Simulation summary

According to DFT (r2SCAN), Al<sub>4</sub>Ge<sub>2</sub>NiSc<sub>2</sub> [I4/mmm, no. 139] has a formation energy of -0.6 eV per atom.
According to DFT (r2SCAN), α-NaFeO2-type HfN<sub>2</sub>Sr has a crystallographic density D<sub>x</sub> of 8.56 g cm⁻³, an energy above the convex hull of competing phases of 17 meV atom⁻¹ and a cohesive energy E<sub>c</sub> of 6.03 eV per atom.
According to the study of a defect (r²SCAN, against HSE06's band edges), the point defect Cd<sub>In</sub> in AgInMg<sub>2</sub>O<sub>4</sub> [P-3m1, no. 164] has a formation energy of the defect with the Fermi level at mid-gap, under growth conditions that favour it of 0.86 eV.
According to DFT (r2SCAN), the (2 0 -1) face of Br<sub>3</sub>ClTa [C2/m, no. 12] has an ionization potential (IP) of 6.3 eV.
According to DFT (r2SCAN), CaGeLu<sub>2</sub>Rh<sub>2</sub>Si<sub>2</sub> [Cmcm, no. 63] has a net magnetization of 0.0 Bohr magnetons per atom.
According to r²SCAN+rVV10, Sr4Ca3PbS8 [R-3m] has a net magnetization of 0.0 Bohr magnetons per atom.
At the DFT (r2SCAN) level, the (20-23) face of AlPt<sub>2</sub>Y [P6<sub>3</sub>/mmc, no. 194] shows a specific surface energy of 1.6 J/m2.
According to DFT (r2SCAN), Au<sub>8</sub>Ba<sub>3</sub>Pt<sub>7</sub> [Cmmm, no. 65] has a crystallographic density D<sub>x</sub> of 14.93 g cm⁻³, an energy above the convex hull of competing phases of -7 meV atom⁻¹, a cohesive energy E<sub>c</sub> of 4.61 eV per atom and an electronic DOS g(E<sub>F</sub>) of 0.32 per eV per atom.
According to DFT (r2SCAN), NaTe<sub>2</sub> [I4/mcm, no. 140] has a crystallographic density D<sub>x</sub> of 4.91 g cm⁻³, a cohesive energy E<sub>c</sub> of 2.39 eV per atom and an electronic DOS g(E<sub>F</sub>) of 0.304 per eV per atom.
According to DFT (r2SCAN), BaGaN<sub>3</sub>ThTi [Cmcm, no. 63] has an incompressibility of 90 GPa.
At the DFT (r2SCAN) level, Ba<sub>2</sub>Ca<sub>3</sub>N<sub>6</sub>Si<sub>2</sub> [C2/m, no. 12] shows a clamped-ion permittivity ε<sub>∞</sub> computed with the r2SCAN functional of 5.21.
At the r²SCAN0 level, B2 CaO shows a formation energy of -2.7 eV per atom. Experiment gives CaO (Fm-3m) a formation enthalpy of -635 kJ/mol, or -3.29 eV/atom (298 K, Kubaschewski thermochemical tables).
According to DFT (r2SCAN), the (1 0 0) face of N<sub>3</sub>TaZn<sub>2</sub> [Cmc2<sub>1</sub>, no. 36] has an adsorption energy of the undissociated CH<sub>4</sub> molecule with the r²SCAN meta-GGA of -0.15 eV.
According to hybrid DFT (HSE06), Sc2TiO5 [P21/m] has a formation energy of -3.6 eV per atom.
According to DFT (r2SCAN), Sr<sub>2</sub>(SO<sub>4</sub>)<sub>2</sub>·H<sub>2</sub>O [P3<sub>1</sub>21, no. 152] has a formation energy of -2.1 eV per atom.
At the r²SCAN+rVV10 level, CaMg<sub>2</sub>Te<sub>3</sub> [Pnnm, no. 58] shows a cell volume per atom of 33 Å3/atom.
At the hybrid DFT (HSE06) level, O<sub>5</sub>Sb<sub>2</sub> [Pnn2, no. 34] shows a net magnetization of 0.0 Bohr magnetons per atom.
At the DFT (PBEsol) level, the (0001) surface of Ta2CdC [R-3m] shows a specific surface energy of 0.6 J/m2.
According to r²SCAN+rVV10, CrKP [P4/nmm, no. 129] (spin polarisation off) has a formation energy of -0.3 eV per atom.
According to DFT (r2SCAN), CdNTi<sub>2</sub> [C2/m, no. 12] has a cell volume per atom of 14 Å3/atom.
At the DFT (r2SCAN) level, the (201) surface of MgZnO2 [P2/m] shows an ionization potential (IP) of 5.3 eV.
At the DFT (r2SCAN) level, Cu<sub>2</sub>P<sub>2</sub>Th [P-3m1, no. 164] shows a G of 44 GPa and a tensile modulus of 117 GPa.
At the DFT (r2SCAN) level, AlCTi<sub>2</sub> [R-3m, no. 166] shows a formation energy of -0.8 eV per atom.
At the r²SCAN+rVV10 level, In<sub>2</sub>PtSe<sub>2</sub>Te<sub>2</sub> [P-3m1, no. 164] shows a formation energy of -0.5 eV per atom.